Computed values

We ran r2SCAN+rVV10 on Rb2SiS3 (space group C2/m, No. 12) and found that its shear modulus is 9 GPa and its Young's modulus is 24 GPa.
When antiperovskite Sr3SnO (space group Pm-3m) is calculated with r2SCAN+rVV10, the shear modulus is 41.6 GPa and the Young's modulus is 98 GPa.
When K2HgSiTe4 (space group I-42m, No. 121) is calculated with r2SCAN+rVV10, the shear modulus is 12 GPa and the Young's modulus is 31 GPa.
We ran r2SCAN on Y3Co4 (space group Immm, No. 71) and found that its shear modulus is 38 GPa and its Young's modulus is 98 GPa.
We ran r2SCAN on CuCd2GaTe4 (space group I-4, No. 82) and found that its shear modulus is 20 GPa and its Young's modulus is 51 GPa.
When cubic perovskite BaNbO3 is calculated with r2SCAN, the shear modulus is 99 GPa and the Young's modulus is 253 GPa.
We ran r2SCAN on Nd2Cu2Hg (space group Cmmm, No. 65) and found that its shear modulus is 18 GPa and its Young's modulus is 51 GPa.
When LaBi3S6 (space group P21/m, No. 11) is calculated with r2SCAN+rVV10, the shear modulus is 26 GPa and the Young's modulus is 67 GPa.
When AgPbF6 (space group P-1) is calculated with r2SCAN, the shear modulus is 12 GPa and the Young's modulus is 31 GPa.
When γ′-Fe3PtN is calculated with r2SCAN, the shear modulus is 73 GPa and the Young's modulus is 197 GPa.
When AuBe5-type ZrNi5 (space group F-43m) is calculated with r2SCAN, the shear modulus is 98 GPa and the Young's modulus is 251 GPa. Experiment gives ZrNi5 (F-43m) a Young's modulus of 250.2 GPa (polycrystal, film, nanoindentation).
We ran r2SCAN on Ag2HgSiSeS3 (space group Cm, No. 8) and found that its shear modulus is 16 GPa and its Young's modulus is 43 GPa.
When Mn4Co8Ga3Ge (space group R-3m, No. 166) is calculated with r2SCAN, the shear modulus is 106 GPa and the Young's modulus is 269 GPa.
When InGeTe3 (space group R-3) is calculated with r2SCAN+rVV10, the shear modulus is 15 GPa and the Young's modulus is 38 GPa.
When Li3Sc(BO3)2 (space group P21/c, No. 14) is calculated with r2SCAN, the shear modulus is 54 GPa and the Young's modulus is 137 GPa.
We ran r2SCAN+rVV10 on In4SnSe8 (space group R3m, No. 160) and found that its shear modulus is 16 GPa and its Young's modulus is 44 GPa.